DFT results

Cu3VSe2S2 (space group Cmm2) / r2SCAN / V/N: 20.5 Å^3/atom
AcRh₂Sn₂ (space group P4/nmm) / r2SCAN / V/N: 22.7 Å^3/atom
BaIn₃Sn₂ (space group P3̄m1) / r2SCAN+rVV10 / V/N: 29.4 Å^3/atom
In₅Te (space group Cm) / r2SCAN / V/N: 29.1 Å^3/atom
KS₈Sn₄ (space group C2/m) / r2SCAN+rVV10 / V/N: 28.2 Å^3/atom
TeTi (space group Pnma) / r2SCAN / V/N: 22.9 Å^3/atom [experiment: TeTi (P63/mmc): volume 20.34 Å³/atom (diffraction)]
α-CK₂O₃ / rev-vdW-DF2 / V/N: 16.2 Å^3/atom [experiment: CK2O3 (P21/c): volume 15.66 Å³/atom (diffraction)]
GaGd₃O (space group Pm3̄m) / r2SCAN / V/N: 21.5 Å^3/atom
Mo₃O₁₂Sb₂ (space group P2₁/c) / HSE06 / V/N: 15.2 Å^3/atom
Ba₂NbS₄ (space group I4/mmm) / r2SCAN / V/N: 26.3 Å^3/atom
GaInO₃ II, non-spin-polarized / r2SCAN / V/N: 11.5 Å^3/atom [experiment: GaInO3 (P63/mmc): volume 11.42 Å³/atom (diffraction)]
BaO₈Te₃ (space group P4₂/m) / r2SCAN+rVV10 / V/N: 13.8 Å^3/atom
RbAlP (space group C2/m) / r2SCAN+rVV10 / V/N: 25.4 Å^3/atom
Pd7BiAs2 (space group I4/mmm) / r2SCAN / V/N: 17.0 Å^3/atom
Nb₃S₂ (space group I4/mmm) / r2SCAN+rVV10 / V/N: 17.2 Å^3/atom
RuSeS (space group P213) / r2SCAN / V/N: 16.3 Å^3/atom
PdTe2 (space group P-3m1) / r2SCAN+rVV10 / V/N: 24.5 Å^3/atom [experiment: volume 23.90 Å³/atom (113 K, diffraction)]
NbRhSi (space group Pnma) / r2SCAN / V/N: 14.6 Å^3/atom [experiment: volume 14.48 Å³/atom (diffraction)]
GdPdSi₃ (space group P2/m) / r2SCAN+rVV10 / V/N: 17.9 Å^3/atom
Ag2GaBS4 (space group I-4) / r2SCAN / V/N: 18.8 Å^3/atom
GeSSe (space group I2₁2₁2₁) / r2SCAN+rVV10 / V/N: 25.2 Å^3/atom
CdO₄SrZn₂ (space group I4̄2m) / r2SCAN / V/N: 14.8 Å^3/atom
SrMg2As2 (space group P-3m1) / r2SCAN+rVV10 / V/N: 24.8 Å^3/atom
AgRhTm₄ (space group F4̄3m) / r2SCAN / V/N: 23.9 Å^3/atom
Al₅Ca₅Sb (space group P6̄m2) / r2SCAN / V/N: 25.2 Å^3/atom
MgMo₂O₄ (space group Fd3̄m) / r2SCANh / V/N: 11.7 Å^3/atom
delta-Al₃Ni₂ (space group P3̄m1) / r2SCAN / V/N: 13.5 Å^3/atom
Ca₃Ge₃O₁₂Tm₂ garnet / r2SCAN / V/N: 12.9 Å^3/atom
Au₄Ta (space group I4/m) / r2SCAN / V/N: 17.3 Å^3/atom
Fe₅Ir₃ (space group Cmmm) / r2SCAN / V/N: 13.2 Å^3/atom
AlHf₄Si (space group I422) / r2SCAN+rVV10 / V/N: 19.2 Å^3/atom
Hf₃NZr (space group Pm) / r2SCAN / V/N: 18.7 Å^3/atom